formula & space group & experiment & theory & formation energy [eV per atom] \\
\hline
RuReW$_5$Ta$_3$ & #99 & - & DFT-PBE & -0.16 \\
AgPt$_2$H & #164 & - & r2SCAN+rVV10 & 0.08 \\
Rh$_3$LuO$_6$ & #12 & - & DFT-r2SCAN & -1.58 \\
antiperovskite Li$_3$HSe & - & - & DFT-r2SCAN & -1.01 \\
Au$_2$Ba$_2$Te & #166 & - & r2SCAN+rVV10 & -1.26 \\
MgLi$_2$SiS$_4$ & #62 & - & DFT-r2SCAN & -1.24 \\
AgNdTe$_2$ & #18 & - & DFT-r2SCAN & -1.10 \\
fluorite-type SrCl$_2$ & - & formation enthalpy = -829 kJ/mol (298 K) & r2SCAN+D3 & -2.93 \\
Ga$_{13}$Sb$_{10}$H$_3$Te$_3$ & #8 & - & r2SCAN+D4 & -0.19 \\
YTl2 & P6/mmm & - & DFT-r2SCAN & -0.23 \\
InPd$_2$Ti$_2$ & #127 & - & DFT-r2SCAN & -0.53 \\
CaSi$_2$H$_4$I$_2$ & #12 & - & r2SCAN+rVV10 & -0.58 \\
K$_5$H$_2$ & #166 & - & r2SCAN+rVV10 & -0.12 \\
CrB-type SrSi & - & formation enthalpy = -103.4 kJ/mol (powder, 298 K, Knudsen effusion mass spectrometry and weight loss) & DFT-r2SCAN & -0.55 \\
AgLiCl$_2$ & #123 & - & DFT-r2SCAN & -1.32 \\
YAc3Sb2 & P-4m2 & - & DFT-PBEsol & -0.76 \\